Computed values

K2NiF4-type Sr₂FeO₄ / DFT (r2SCAN) / shortest Fe–O bond length 1.92 Å / shortest Sr–O bond length 2.50 Å
monoclinic LiNO₂·H₂O (P2₁/c, no. 14) / r2SCAN+rVV10 / atomic volume 10 Å3/atom [measured: volume 10.53 Å³/atom (diffraction)]